We ran DFT-PBEsol on substitutional silicon on the arsenic site (Si_As) in As1 Ca2 N1 Zn1 (P4/mmm, no. 123) (1-in-6 replacement) and found that its ΔE_sub is 1.87 eV.
When a (001)-oriented surface of thallium cadmium bromide TlCdBr3 (Pnma, no. 62) (film thickness 22.8 Å) is calculated with DFT-PBEsol, the electron affinity is 3.39 eV.
When ordered Ga0.6Al0.4P0.4Sb0.6(11-20) surface (R3m, no. 160) (film thickness 8.3 Å) is calculated with DFT-HSE06 (remark: doubtful: it includes the strain energy of another functional's geometry), the surface formation energy is 0.53 J m-2.
When Cd6 S1 Se5(010) surface (Cmmm, no. 65) (film thickness 16.8 Å) is calculated with DFT-HSE06 (remark: doubtful: it includes the strain energy of another functional's geometry), the surface formation energy is 0.22 J m-2.
When the zirconium rhodium germanide Zr4RhGe (I422, no. 97) is calculated with DFT-PBEsol, the calculated bandgap is 0.00 eV.
When a neutral Ti-on-Mo antisite (4-fold site) in Ti5Mo5Ge3Si3 (Cm) (32-atom cell) is calculated with DFT-HSE06, the density of states within about 0.4 eV of the Fermi energy is 0.351 states/eV per atom.
When Pd substituting for Hf in cubic Hf3N4 (I-43d) (1 in 12) is calculated with DFT-r2SCAN, the ΔE_sub is 8.22 eV.
When C6 Nb1 Si2 V1 W2 (Cm, no. 8) is calculated with DFT-r2SCAN, the density of states within about 0.4 eV of the Fermi energy is 0.339 states/eV per atom.
We ran MACE-MPA-0 (machine-learned potential) on ordered Sc0.5In0.5N(11-20) surface (P3m1, no. 156) (film thickness 5.3 Å) and found that its surface formation energy is 1.32 J m-2.
When As4 B5 Sb1(11-20) surface (R3m, no. 160) (film thickness 6.9 Å) is calculated with TASK, the electron affinity is 4.28 eV.
We ran DFT-PBEsol on the neutral palladium vacancy (V_Pd) (10-fold site) in Ca-Pd-Bi compound Ca3Pd4Bi2 (C2/m, no. 12) (36-atom cell, chemical potentials of the pure elements) and found that its E_form is 0.42 eV.
We ran SG4 on a (101)-oriented surface of Ru-Co-Cu-Al compound Ru2CoCuAl2 (P4/mmm, no. 123) (film thickness 8.3 Å) and found that its work function Φ is 4.16 eV.
When a film with its surfaces parallel to the (11-20) planes of yttrium hafnium phosphide YHfP2 (thickness t ≈ 8 Å (ordered-cell indices)) is calculated with TASK, the density of states within about 0.2 eV of the Fermi energy is 0.331 states/eV per atom.
When neutral copper on the lutetium site (Cu_Lu) in lutetium copper oxide LuCuO2 (P63/mmc, no. 194) (32 atoms per supercell) is calculated with DFT-r2SCAN, the calculated widest band gap in the vicinity of the Fermi level is 2.082 eV and the calculated electronic gap between occupied and empty levels is 0.341 eV.
When a (001)-oriented surface of Ta-W-Ru compound Ta3WRu2 (Imma, no. 74) (film thickness 20.1 Å) is calculated with DFT-r2SCAN, the average nearest-neighbor distance is 2.700 Å, the distance between the top and bottom atomic planes of the slab is 17.99 Å and the closest atom–atom distance is 2.553 Å.
We ran DFT-PBEsol on a (110)-oriented surface of palladium boride Pd2B (Pnnm, no. 58) (film thickness 3.5 Å) and found that its work function Φ is 4.63 eV.
When a sheet of H4NI (P4/nmm) (2 layers) is calculated with HSE06+D3, the electron affinity is 2.33 eV.
We ran DFT-HSE06 on Ti5Re2Mo (Pmm2) and found that its calculated bandgap is 0.00 eV.
We ran DFT (LDA) on the (100) surface of Hf2IrSi2 (P4/mbm) (9.3 Å film) (remark: doubtful: it includes the strain energy of another functional's geometry) and found that its surface formation energy is 2.44 J m-2.
When substitutional iron on the iridium site (Fe_Ir) in Ir-Ag-Zn compound IrAg2Zn5 (C2/m, no. 12) (1-in-4 replacement) is calculated with DFT-r2SCAN (remark: doubtful), the net μ_spin per cell is 2.478 μ_B.
When the nickel tungsten oxide NiWO4 (P2/c, no. 13) is calculated with MACE-MPA-0 (machine-learned potential) (remark: not the ground state), the average volume per atom is 11.3 Å³/atom. In experiments on it, the volume is 10.65 Å³/atom (diffraction).
When Ga substituting for Ni (site 3 of 3) in Pt2PdNi3 (C2) (1 in 18) is calculated with EV93, the density of states within about 0.4 eV of the Fermi energy is 1.284 states/eV per atom, the spin polarisation in the vicinity of the Fermi level is -54.84 %, the net μ_spin per cell is 17.7 μ_B and the largest local magnetic moment (spin contribution) is 0.852 μ_B.
We ran DFT-r2SCAN on C1 Ge4 Sn1(100) surface (I-4m2, no. 119) (3.8 Å layer with hydrogen surface passivation) and found that its E_surf with the bulk solid and H2 molecules as reference states is -0.058 J m-2.
We ran DFT-PBEsol on the Hf-Cu-Ni compound HfCu2Ni (Pmn21, no. 31) and found that its average volume per atom is 13.3 Å³/atom.
We ran DFT (LDA) on substitutional sodium on the silicon site (Na_Si) in cobalt aluminum silicide Co2AlSi2 (P-3m1, no. 164) (16.7% Na-doped) and found that its density of states within about 0.4 eV of the Fermi energy is 0.567 states/eV per atom.
We ran DFT-r2SCAN on substitutional boron on the silicon site (B_Si) (site 2 of 2) in C2 Hf1 Si1 (P63mc, no. 186) (1-in-12 replacement) and found that its calculated widest band gap in the vicinity of the Fermi level is 0.811 eV and its calculated electronic gap between occupied and empty levels is 0.811 eV.
When substitutional sulfur on the nitrogen site (S_N) (site 2 of 2) in wurtzite-derived ZnSiN2 (1-in-16 replacement) is calculated with DFT-r2SCAN, the cell parameter a is 5.339 Å, the unit-cell edge length b is 6.359 Å, the c-axis lattice parameter is 5.101 Å, the doped-site bond distance d_avg, averaged over the 2 nearest neighbours is 2.165 Å and the volumetric strain based on volume per atom is 5.329 %.
When the Hf-Ta-W-Sn compound HfTaWSn (Pm, no. 6) is calculated with PET-OMat-S (machine-learned potential), the alloy formation enthalpy from the P21/m parent compounds HfW2Sn and HfTa2Sn is -35.05 meV atom⁻¹.
When PtPd3Ni4 (I4/mmm) is calculated with DFT-PBEsol, the magnetic moment per atom is 0.52 Bohr magnetons per atom.
When Cu1 O3 Si1 (Pmma, no. 51) is calculated with DFT (LDA) (remark: not the ground state), the calculated widest band gap in the vicinity of the Fermi level is 1.778 eV and the calculated electronic gap between occupied and empty levels is 0.056 eV. In the lab, Cu1 O3 Si1 (dehydrated dioptase, R-3) shows a band gap of 3.52 eV (powder, 300 K, UV-VIS reflectance).
We ran r2SCAN+SOC on a (110)-oriented surface of Ti-Pd-Zn-Al compound TiPdZnAl (F-43m, no. 216) (film thickness 10.9 Å) and found that its surface formation energy is 1.41 J m-2.
When a (100)-oriented surface of hafnium nitride Hf5N4 (I4/m, no. 87) (film thickness 7.1 Å) is calculated with PET-OMAD-S (machine-learned potential), the surface formation energy is 2.11 J m-2.